Calculated properties

crystal; space group; method; remark; result; experimental value
GaAlO₃; Pna2₁; HSE06; -; calculated bandgap 5.5 eV; GaAlO3 (alloy, R-3c): band gap = 6.45 eV (film, XPS energy-loss onset)
Co₃NiSi₈; Pm3̄m; r²SCAN; -; "shear modulus G 85 GPa; Young's modulus E 223 GPa"; -
CaSn₂Ru(SO₄)₆; R3; r2SCANh; -; cell volume per atom 15 A^3/atom; -
(1 1 3)-oriented Mg₁₁V₁₀O₂₁ surface; Cm; r²SCAN; may be polar; surface energy γ 1.9 J m⁻²; -
TbP; Fm3̄m; r²SCAN; -; "crystallographic density Dx 6.82 g cm⁻³; energy relative to the most stable decomposition products -269 meV/atom; DOS(EF) 0.08 per eV per atom"; -
Ni₉Zn₂Al₇; P3̄1m; r²SCAN; -; enthalpy of formation -0.6 eV per atom; -
AgWO₄; P1̄; r²SCAN; -; calculated bandgap 0.2 eV; -
CsNO₃; P3₁; r2SCAN+rVV10; -; net spin moment 0.0 Bohr magnetons per atom; -
Si₃₅C₃₇; P4̄m2; HSE06; -; enthalpy of formation -0.2 eV per atom; -
Cu₃In₅As₂Se₆; I4̄3m; r2SCAN+rVV10; -; "crystallographic density Dx 5.73 g cm⁻³; energy relative to the most stable decomposition products 6 meV/atom; cohesive energy of the solid 3.48 eV per atom"; -
Cu₃PSe₃S; Pmn2₁; r²SCAN; -; B0 75 GPa; -
PdAsO₄; P2/m; r²SCAN; -; B0 169 GPa; -